{"formula": "YbMg₂Bi₂", "sg": "P3̄m1, trigonal", "xc": "r²SCAN+rVV10", "volume [Å³ per atom]": 29, "experiment": "volume 29.57 Å³/atom (173 K, diffraction)"}
{"formula": "Co₁₅B₁₆As", "sg": "Cm, monoclinic", "xc": "DFT-r2SCAN", "volume [Å³ per atom]": 8}
{"formula": "SrNdCuGaO₅", "sg": "Cm, monoclinic", "xc": "DFT-r2SCAN", "volume [Å³ per atom]": 13}
{"formula": "Ca7CrV8O16", "sg": "P1", "xc": "DFT-HSE06", "volume [Å³ per atom]": 11}
{"formula": "BaPd₃Au₂", "sg": "Cmmm, orthorhombic", "xc": "DFT-r2SCAN", "volume [Å³ per atom]": 20}
{"formula": "LiMgInO₃", "sg": "Imm2, orthorhombic", "xc": "r²SCAN+rVV10", "volume [Å³ per atom]": 10}
{"formula": "CuSeCN", "sg": "R3m", "xc": "DFT-r2SCAN", "volume [Å³ per atom]": 20}
{"formula": "Zr₃Rh₇Si₄", "sg": "C2/m, monoclinic", "xc": "DFT-r2SCAN", "volume [Å³ per atom]": 15}
{"formula": "Co₃Cr₄(PO₄)₆", "sg": "P1̄, triclinic", "xc": "r²SCAN+U", "volume [Å³ per atom]": 11, "experiment": "volume 10.71 Å³/atom (diffraction)"}
{"formula": "Cu₂GeSe₂S", "sg": "Cmc2₁, orthorhombic", "xc": "HSE06+D3", "volume [Å³ per atom]": 20}
{"formula": "CrB-type yttrium monosilicide", "sg": "Cmcm, orthorhombic", "xc": "DFT-r2SCAN", "volume [Å³ per atom]": 22}
{"formula": "Sc2Hf4SnSb", "sg": "Amm2", "xc": "DFT-r2SCAN", "volume [Å³ per atom]": 23}